DFT results

cubic HfW3C4 in P-43m, No. 215 by DFT-PBE => formation energy 0.22 eV/atom
rhombohedral Sn2SeS3 in R-3m, No. 166 by r²SCAN+rVV10 (remark: doubtful: it includes the strain energy of another functional's geometry) => formation energy -0.54 eV/atom
B2 RuTi in Pm-3m by PET-OMAD-S (machine-learned potential) => formation energy -0.75 eV/atom [observed: formation enthalpy = -154 kJ/mol (calorimetry)]
rhombohedral MgSc4CdAl2 in R-3m, No. 166 by PET-OMat-S (machine-learned potential) => formation energy -0.33 eV/atom
CsLuTi2O6 in Amm2 by DFT (LDA) (remark: doubtful: it includes the strain energy of another functional's geometry) => formation energy -3.18 eV/atom
Fe2Co3Ni3 in P-4m2 by MACE-MPA-0 (machine-learned potential) => formation energy -0.04 eV/atom
trigonal Cu4InGa3O8 in P-3m1, No. 164 by DFT-PBE => formation energy -1.22 eV/atom
rhombohedral Li2Pd3SO8 in R-3m, No. 166 by DFT-PBE => formation energy -0.79 eV/atom
tetragonal CaCuSe2 in P4/mmm, No. 123 by DFT-PBEsol => formation energy -0.89 eV/atom
spinel CdAl2S4 in Fd-3m by DFT-PBEsol => formation energy -1.02 eV/atom
tetragonal HoAgS2 in I4_1/amd, No. 141 by DFT-r2SCAN (remark: doubtful: it includes the strain energy of another functional's geometry) => formation energy -1.61 eV/atom
rhombohedral In2GaAl2P5 in R3m, No. 160 by SevenNet-l3i5 (machine-learned potential) => formation energy -0.41 eV/atom